Calculated properties

* holmium telluride (HoTe3) (Cmcm, #63): r2SCAN+rVV10 volume per atom 29.6 Å³ per atom; vs expt.: volume 29.07 Å³/atom (300 K, diffraction)
* intermetallic Tm2Zn17 (R-3m, #166): DFT-r2SCAN volume per atom 15.2 Å³ per atom; vs expt.: volume 15.91 Å³/atom (diffraction)
* Li2AgBr2Cl (Cmc21): r2SCAN+rVV10 volume per atom 24.6 Å³ per atom
* cesium thallium cerium sulfide (Cs3TlCe2S6) (C2/m, #12): r2SCAN+rVV10 volume per atom 31.3 Å³ per atom
* sodium technetium oxide (Na3Tc2O6) (C2/m, #12): DFT-r2SCAN volume per atom 12.3 Å³ per atom
* Tl2Pb2NpO6 (C2/m): r2SCAN+U volume per atom 20.2 Å³ per atom
* intermetallic Mn2Co3Zn (Cmmm, #65): DFT-r2SCAN volume per atom 11.9 Å³ per atom
* NaScPo2 (R-3m, #166): r2SCAN+rVV10 volume per atom 30.7 Å³ per atom
* Sr2CaAs2 (P-3m1): r2SCAN+rVV10 volume per atom 30.6 Å³ per atom
* intermetallic Sc4RhAg2In (R-3m, #166): DFT-r2SCAN volume per atom 19.6 Å³ per atom
* barium gallium germanide (BaGa3Ge) (I4mm, #107): DFT-r2SCAN volume per atom 22.7 Å³ per atom
* HAs2PO6 (P21/c, #14): r2SCAN+rVV10 volume per atom 13.4 Å³ per atom
* thulium iron silicide (TmFe2Si2) (I4/mmm, #139): DFT-r2SCAN volume per atom 15.2 Å³ per atom
* intermetallic YAgZn4 (P6/mmm, #191): DFT-r2SCAN volume per atom 17.6 Å³ per atom
* barium indium gallium nitride (Ba2InGaN) (P21/m, #11): r2SCAN+rVV10 volume per atom 29.4 Å³ per atom
* intermetallic BaMgGa2Al2 (P-3m1, #164): DFT-r2SCAN volume per atom 23.2 Å³ per atom
* Mn2NbV3O12 (P1): r2SCAN+U volume per atom 11.6 Å³ per atom
* AgCuNi2F8 (Cmmm): r2SCAN+U volume per atom 12.0 Å³ per atom
* intermetallic Rb2Au2Sn (C2/c, #15): DFT-r2SCAN volume per atom 31.9 Å³ per atom
* Mg3IrIn3Ge2 (P-62m): DFT-r2SCAN volume per atom 20.4 Å³ per atom
* Y2Ru5InSi2 (P4/mbm): DFT-r2SCAN volume per atom 16.5 Å³ per atom
* Be4H7F (Pmn21, #31): DFT-r2SCAN volume per atom 8.8 Å³ per atom
* rubidium uranium niobium oxide (Rb2UNbO6) (Fm-3m, #225): r2SCAN+U volume per atom 14.7 Å³ per atom
* praseodymium lutetium selenide (PrLuSe3) (Cmcm, #63): r2SCAN+rVV10 volume per atom 26.0 Å³ per atom; vs expt.: volume 25.67 Å³/atom (193 K, diffraction)
* manganese gallium tungsten oxide (MnGa2WO8) (Cmmm, #65): r2SCAN+U volume per atom 10.2 Å³ per atom
* lutetium manganese fluoride (LuMnF5) (C2/c, #15): r2SCAN+U volume per atom 15.6 Å³ per atom
* Zn3Ni4Sb2O12 (C2/c, #15): r2SCAN+U volume per atom 11.1 Å³ per atom
* lanthanum tin antimonide (La4Sn2Sb) (I-42d, #122): DFT-r2SCAN volume per atom 33.7 Å³ per atom
* Zr8Co2Zn (C2/m): DFT-r2SCAN volume per atom 20.1 Å³ per atom
* Cs2CrUO6(IO3)2 (P21/c, #14): DFT-r2SCAN volume per atom 18.9 Å³ per atom; vs expt.: volume 18.48 Å³/atom (193 K, diffraction)
* intermetallic Sr2IrCu3Sn4 (P-4m2, #115): DFT-r2SCAN volume per atom 22.2 Å³ per atom
* lanthanum magnesium rhodium germanide (La2MgRh3Ge4) (P-4m2, #115): DFT-r2SCAN volume per atom 19.4 Å³ per atom